Calculated properties

- ordered Ta$_{0.5}$Nb$_{0.5}$N (Pm): GGA-PBE average volume per atom 11.5 Å³/atom
- IrCoGeSi (P2$_1$): SevenNet-l3i5 (machine-learned potential) average volume per atom 13.4 Å³/atom
- CdBiS$_2$Br (C2/m): MACE-MPA-0 (machine-learned potential) average volume per atom 26.3 Å³/atom; vs measured: volume 24.94 Å³/atom (293 K, diffraction)
- ordered Bi$_2$S$_{1.5}$Se$_{1.5}$ (C2/m): PBE+D3(BJ) average volume per atom 26.9 Å³/atom